DFT results

1. FeCo2Ni9 (space group P4/mmm): HSE06 hybrid DFT calculated band gap 0.00 eV
2. Sr2SnTe3 (space group P-3m1): SCAN harmonic mean of the directional hole effective masses 0.501 m_e
3. V2SSe3 (space group Pmm2), in the Mo2SSe3 lattice: rev-vdW-DF2 magnetic moment per atom 0.31 μB/atom
4. Kr (space group P63/mmc): DFT-LDA atomic volume 37.8 Å^3/atom
5. ZnAlNSe (space group R3m): r2SCAN meta-GGA heat of formation -0.71 eV/atom
6. LaSc3O6 (space group R-3): MACE-MPA-0 (machine-learned potential) atomic volume 14.3 Å^3/atom
7. Sc3RhCu2Al3 (space group P-62m): DFT (PBEsol) heat of formation -0.60 eV/atom
8. MgCuZn2Se4 (space group I-42m), ε_[100] = +1%, uniaxial: PET-OMat-S (machine-learned potential) E_strain 0.233 meV per atom, uniaxial stress σ (positive in tension) 0.296 GPa
9. CoNi4 (space group I4/mmm), in the RhNi4 lattice: DFT (PBEsol) average DOS within approximately ±0.2 eV of the Fermi level 1.494 states/eV per atom, near-EF spin polarization -78.70 %, largest on-site spin moment 1.745 μB, local orbital moment on the most magnetic species 0.087 μB
10. 1T-TiSe2 (space group P-3m1), +1.5% uniaxial strain along [11-20]: rev-vdW-DF2 atomic volume 21.6 Å^3/atom; vs experiment: unstrained TiSe2 (P-3m1): volume 21.80 Å³/atom (diffraction)
11. AgZnTe2 (space group I-42d): r2SCAN meta-GGA length of lattice vector a 6.279 Å, c-axis lattice parameter 12.05 Å, density ρ 5.990 g/cm3, ⟨dNN⟩ 2.657 Å, minimum first-shell distance around Te 2.630 Å, maximum first-shell bond length around tellurium 2.737 Å
12. ZnHg3Se2Te2 (space group Cmm2): BEEF-vdW atomic volume 32.9 Å^3/atom